Calculated properties

We ran SCAN on triclinic As$_2$SO$_2$ (P1) (P1 order with 56% unlike pairs) (remark: doubtful: it includes the strain energy of another functional's geometry) and found that its ΔE$_f$ is -0.90 eV atom⁻¹.
When monoclinic hafnium zirconium vanadium sulfide HfZrVS$_6$ (Cm) (spins ferromagnetic) is calculated with rVV10, the ΔE$_f$ is -1.40 eV atom⁻¹.
When orthorhombic chromium aluminum boride Cr$_3$AlB$_4$ (Pmmm) is calculated with RPA@PBEsol (remark: doubtful: it includes the strain energy of another functional's geometry), the ΔE$_f$ is -0.41 eV atom⁻¹.
We ran HSE06 on monoclinic barium iron cobalt phosphide BaFeCoP$_2$ (C2) (remark: doubtful: it includes the strain energy of another functional's geometry) and found that its ΔE$_f$ is -0.53 eV atom⁻¹.
We ran HSE06 on Hf3TiRh4Si4 (Cc) (remark: doubtful: it includes the strain energy of another functional's geometry) and found that its ΔE$_f$ is -1.20 eV atom⁻¹.
We ran BLYP on rhombohedral aluminum carbide Al$_{13}$C$_2$ (R$\bar{3}$m) and found that its ΔE$_f$ is -0.11 eV atom⁻¹.
When ScGa2 (Cmcm) is calculated with GGA-PBEsol, the ΔE$_f$ is -0.49 eV atom⁻¹.
We ran r²SCAN on orthorhombic potassium lithium niobium oxide KLiNb$_2$O$_6$ (Amm2) and found that its ΔE$_f$ is -2.78 eV atom⁻¹.
When Cr6N (P-31m) is calculated with SevenNet-l3i5 (machine-learned potential), the ΔE$_f$ is -0.04 eV atom⁻¹.
We ran LDA on tetragonal Sr$_2$Mo$_2$NO$_5$ (P4/mmm) (remark: doubtful: it includes the strain energy of another functional's geometry) and found that its ΔE$_f$ is -2.63 eV atom⁻¹.
We ran MACE-MPA-0 (machine-learned potential) on Ta8Ru3In (P4/mmm) and found that its ΔE$_f$ is -0.15 eV atom⁻¹.
When rhombohedral gallium aluminum nitride Ga$_4$Al$_3$N$_7$ (R3m) is calculated with r²SCAN, the ΔE$_f$ is -0.71 eV atom⁻¹.
When MoNbSe2Te2 (P3m1) is calculated with rVV10, the ΔE$_f$ is -0.36 eV atom⁻¹.
We ran r²SCAN on tetragonal sodium silver gallium sulfide NaAgGa$_2$S$_4$ (I$\bar{4}$2m) and found that its ΔE$_f$ is -0.84 eV atom⁻¹.
When orthorhombic Ir-Ga compound IrGa (Pnma) is calculated with SCAN (remark: doubtful: it includes the strain energy of another functional's geometry), the ΔE$_f$ is -0.30 eV atom⁻¹. Experiment gives IrGa (Pm-3m) a formation enthalpy of -86.6 kJ/mol, or -0.4488 eV/atom (298 K, direct synthesis calorimetry).
We ran MACE-MPA-0 (machine-learned potential) on rhombohedral strontium lead antimonide SrPb$_2$Sb$_2$ (R$\bar{3}$m) and found that its ΔE$_f$ is -0.41 eV atom⁻¹.
We ran r2SCAN+rVV10 on trigonal In$_4$SeS (P$\bar{3}$m1) and found that its ΔE$_f$ is -0.41 eV atom⁻¹.
We ran HSE06 on monoclinic Na$_2$LaSbTe$_3$S (Pm) and found that its ΔE$_f$ is -1.13 eV atom⁻¹.
When HfZrSe3Te (Pm) is calculated with MS-B86bl (remark: doubtful: it includes the strain energy of another functional's geometry), the ΔE$_f$ is -1.21 eV atom⁻¹.
We ran MACE-MPA-0 (machine-learned potential) on alpha-CdSO4 (Pmn21) and found that its ΔE$_f$ is -1.54 eV atom⁻¹. Experiment gives CdSO4 (Pmn21) a formation enthalpy of -933 kJ/mol (orthorhombic, 298 K).
When PbS (I4/mmm) is calculated with MACE-MPA-0 (machine-learned potential) (remark: doubtful: it includes the strain energy of another functional's geometry), the ΔE$_f$ is -0.54 eV atom⁻¹. As measured, PbS (Fm-3m) has a formation enthalpy of -100.4 kJ/mol (298 K).
We ran PET-OMat-S (machine-learned potential) on rhombohedral Ti-Zn-Rh compound Ti$_2$Zn$_3$Rh$_3$ (R$\bar{3}$m) and found that its ΔE$_f$ is -0.47 eV atom⁻¹.
When MnPd2Li (Fm-3m) is calculated with r²SCAN, the ΔE$_f$ is -0.47 eV atom⁻¹.
When tetragonal Ti-Fe-In compound Ti$_2$Fe$_2$In (P4/mbm) is calculated with AM05 (remark: doubtful: it includes the strain energy of another functional's geometry), the ΔE$_f$ is -0.15 eV atom⁻¹.
We ran PET-OMat-S (machine-learned potential) on hexagonal Pd-Pt compound Pd$_3$Pt (P6$_3$/mmc) and found that its ΔE$_f$ is 0.00 eV atom⁻¹.
When tetragonal Ge$_9$Sn (I$\bar{4}$) is calculated with r²SCAN, the ΔE$_f$ is 0.02 eV atom⁻¹.
We ran LDA on tetragonal Ba$_5$Se$_4$Te (I4/m) and found that its ΔE$_f$ is -2.14 eV atom⁻¹.
When monoclinic aluminum scandium indium nitride AlSc$_2$InN$_4$ (P2/m) is calculated with MACE-MPA-0 (machine-learned potential), the ΔE$_f$ is -1.14 eV atom⁻¹.
We ran PET-OMat-S (machine-learned potential) on monoclinic Pd-In-Sn compound Pd$_4$In$_3$Sn$_3$ (Pm) and found that its ΔE$_f$ is -0.41 eV atom⁻¹.
When monoclinic InTeBr (C2/m) is calculated with rev-vdW-DF2, the ΔE$_f$ is -0.62 eV atom⁻¹.
We ran r²SCAN on Zn2GePbAs4 (I-42m) and found that its ΔE$_f$ is -0.18 eV atom⁻¹.
We ran SevenNet-0 (machine-learned potential) on orthorhombic zirconium palladium silicide Zr$_2$PdSi$_2$ (Immm) and found that its ΔE$_f$ is -0.94 eV atom⁻¹.